Formula	Space group	System	Functional	Result	expt.
2H-tungsten diselenide	-	+1% biaxial strain in the (0001) plane	optB88-vdW	V/N 21.6 Å³ per atom	unstrained WSe2 (P63/mmc): volume 20.26 Å³/atom (diffraction)
GaAlPSb	P3m1, trigonal	on the lattice of GaAlAsSb	GGA-PBE	arithmetic mean of the Voigt and Reuss shear moduli 30.81 GPa; VRH Young's modulus 74.23 GPa; C11 82.02 GPa; C12 24.40 GPa; C13 14.15 GPa; C33 108.6 GPa	-